{"formula": "FeNb4S8", "sg": "P63/mmc", "xc": "r²SCAN", "cell volume per atom [Å³/atom]": 18.2}
{"formula": "BaSn₃", "sg": "P6₃/mmc", "xc": "r²SCAN", "shear modulus of elasticity [GPa]": 16, "modulus of elasticity in tension [GPa]": 40}
{"formula": "CeMn₄Al₈", "sg": "I4/mmm", "xc": "r²SCAN", "shear modulus of elasticity [GPa]": 78, "modulus of elasticity in tension [GPa]": 180}
{"formula": "LiGaSi₂O₆", "sg": "C2/c", "experiment": "volume = 10.12 Å³/atom (303 K, diffraction)", "xc": "HSE", "cell volume per atom [Å³/atom]": 10.2}
{"formula": "NiPdGe₂", "sg": "P2₁/m", "xc": "r²SCAN", "shear modulus of elasticity [GPa]": 56, "modulus of elasticity in tension [GPa]": 149}
{"formula": "MgWO₄", "sg": "Cmmm", "xc": "NEVPT2", "Ni²⁺ ³A_2 → ³T_2 transition energy [eV]": 0.95, "d–d excitation energy to the ³T_1(F) state of nickel(II) [eV]": 1.66, "ligand-field excitation energy to the ³T_1(P) state of nickel(II) [eV]": 3.30}
{"formula": "MnHf₁₅O₃₂(21̄0) slab", "sg": "P1", "xc": "r²SCAN", "remark": "may be polar", "surface energy [J/m²]": 1.52}
{"formula": "hexagonal ZnIn₂S₄", "sg": "P6₃mc", "experiment": "ZnIn2S4 ((III)a layered polytype, R3m): density = 4.42 g/cm³", "xc": "r2SCAN+rVV10", "D_calc [g cm⁻³]": 4.42, "formation energy with respect to competing phases [meV/atom]": 79, "cohesive energy [eV atom⁻¹]": 3.51}